First-principles data

Formula & Space group & System & Functional & Remark & Result & measured \\
\hline
Ca$_{8}$Ga$_{2}$Al & C2/m, No. 12 & - & r2SCAN+rVV10 & the magnetic order is undecided & maximum local magnetic moment 0.10 μB; magnetization 0.03 T; absolute value of the spin polarization at E$_{F}$ 53 % & - \\
SrIrP & P2$_{1}$3, No. 198 & - & DFT-r2SCAN & - & bulk modulus B$_{0}$ 109 GPa & - \\
Ba$_{3}$FeTa$_{2}$O$_{9}$ & P$\bar{3}$m1, No. 164 & - & DFT-r2SCAN & - & average volume per atom 13.8 Å^3/atom & - \\
Pd$_{8}$C & Fm$\bar{3}$m, No. 225 & - & DFT-r2SCAN & - & average volume per atom 14.2 Å^3/atom & - \\
Cu$_{8}$Ga & I4/mmm, No. 139 & - & r2SCAN+rVV10 & - & mass per unit volume 9.19 g/cm^3; energy above the convex hull of competing phases 5 meV per atom; energy of cohesion 4.06 eV atom⁻¹; density of states at the Fermi level 0.30 per eV per atom & - \\
TiMo$_{7}$ & P4/mmm, No. 123 & (312) face & DFT-r2SCAN & - & WF 3.96 eV & - \\
enargite-type copper selenophosphate & - & - & DFT-r2SCAN & - & shear modulus G 31 GPa; Young's modulus (Y) 82 GPa & - \\
ZrNiGe$_{2}$ & P4/nmm, No. 129 & - & DFT-r2SCAN & the magnetic order is undecided & maximum local magnetic moment 0.50 μB; magnetization 0.11 T; absolute value of the spin polarization at E$_{F}$ 13 %; ferromagnetic stabilization energy relative to the lowest competing magnetic order 1 meV per magnetic atom & - \\
MgPt$_{7}$ & Fm$\bar{3}$m, No. 225 & - & DFT-r2SCAN & - & magnetization M 0.00 μ_B/atom & - \\
Sr$_{3}$ZrO$_{5}$ & I4/mcm, No. 140 & - & r2SCAN+rVV10 & - & mass per unit volume 5.04 g/cm^3; energy above the convex hull of competing phases 223 meV per atom; energy of cohesion 6.05 eV atom⁻¹ & - \\
Y3Si6N11 & P4bm & - & r2SCAN+rVV10 & - & average volume per atom 11.8 Å^3/atom & - \\
Y$_{2}$FeGe$_{4}$ & Amm2, No. 38 & - & DFT-r2SCAN & - & E$_{form}$ -0.58 eV atom⁻¹ & - \\
Sr$_{7}$MgZr$_{8}$(BO$_{3}$)$_{16}$ & R$\bar{3}$, No. 148 & non-spin-polarized & r2SCAN0 & - & calculated VBM–CBM gap 7.62 eV & - \\
cubic lead hafnate & Pm$\bar{3}$m, No. 221 & - & DFT-HSE06 & - & average volume per atom 14.1 Å^3/atom & PbHfO3 (Pbam): volume = 13.97 Å³/atom (diffraction) \\
Sr$_{2}$LaO$_{3}$ & Immm, No. 71 & - & DFT-r2SCAN & - & bulk modulus B$_{0}$ 106 GPa & - \\
MgZn$_{2}$O$_{3}$ & Immm, No. 71 & - & DFT-r2SCAN & - & E$_{form}$ -2.02 eV atom⁻¹ & - \\
Al$_{4}$CON$_{2}$ & I$\bar{4}$2m, No. 121 & - & DFT-HSE06 & - & calculated E$_{g}$^dir 3.60 eV & - \\
Fe$_{2}$Co$_{3}$Ge & P$\bar{3}$m1, No. 164 & - & DFT-r2SCAN & - & bulk modulus B$_{0}$ 206 GPa & - \\
Ga$_{4}$TiO$_{8}$ & C2/m, No. 12 & (20$\bar{1}$) face & band alignment (HSE06, as a correction to r2SCAN) & - & HSE06 electron injection barrier from cubic SiC -1.25 eV; hole barrier height Φ$_{h}$ from cubic-phase SiC (HSE06) 3.29 eV; minimum band offset relative to cubic SiC at the most stable surface (HSE06) -1.25 eV & - \\
ordered Hg$_{0.8}$Cd$_{0.2}$Se & I$\bar{4}$, No. 82 & - & DFT-r2SCAN & - & average volume per atom 29.4 Å^3/atom & - \\
Sc4CP2 & Pbam & - & DFT-r2SCAN & - & mass per unit volume 3.36 g/cm^3; energy above the convex hull of competing phases 13 meV per atom; energy of cohesion 5.58 eV atom⁻¹; density of states at the Fermi level 0.58 per eV per atom & - \\
Zr$_{36}$F & P$\bar{3}$m1, No. 164 & non-spin-polarized & DFT-r2SCAN & - & average volume per atom 23.0 Å^3/atom & - \\
FeCo3Ga4 & P4/mmm & - & DFT-r2SCAN & - & mass per unit volume 8.88 g/cm^3; energy above the convex hull of competing phases 81 meV per atom; energy of cohesion 3.91 eV atom⁻¹; density of states at the Fermi level 0.24 per eV per atom & - \\
silver tellurite & P2$_{1}$/c, No. 14 & - & HSEsol & - & E$_{form}$ -0.56 eV atom⁻¹ & - \\
W$_{4}$Ni$_{2}$C & Fd$\bar{3}$m, No. 227 & - & DFT-r2SCAN & - & bulk modulus B$_{0}$ 329 GPa & - \\
Ag$_{6}$Mo$_{10}$O$_{33}$ & P$\bar{1}$, No. 2 & (011) face & DFT-r2SCAN & - & surface energy σ 0.25 J/m² & - \\
Ti$_{5}$VIr$_{6}$ & Immm, No. 71 & (123) face & DFT-r2SCAN & on (123), next to Ir and Ti & adsorption energy ΔE$_{ads}$ of H$_{2}$O dissociated into neighboring fragments, calculated with r2SCAN -2.48 eV & - \\
B3 aluminium phosphide & - & N in an interstitial position ($\mathrm{N_{i}}$) & r2SCAN, against HSE06's band edges & - & donor level below the CBM 1.79 eV; acceptor ionization energy ΔE$_{A}$ from the valence band edge 1.70 eV; distance of the deepest charge transition level from the closer band edge 0.59 eV & - \\
HfZr2N & C2221 & - & DFT-r2SCAN & 59% if the elements aren't told apart & proportion of the equilibrium particle surface occupied by the dominant facet type 40 % & - \\
chalcopyrite-type zinc tin antimonide & - & (110) face & DFT-r2SCAN & - & CH$_{3}$ adsorption energy (r2SCAN) 0.52 eV & - \\
Na$_{2}$Pb(C$_{2}$O$_{4}$)$_{2}$ & C2/c, No. 15 & - & DFT-HSE06 & - & calculated VBM–CBM gap 4.57 eV & - \\
rubidium cadmium chloride & Pnma, No. 62 & - & HSE06+D3 & - & average volume per atom 26.3 Å^3/atom & volume = 26.90 Å³/atom (diffraction) \\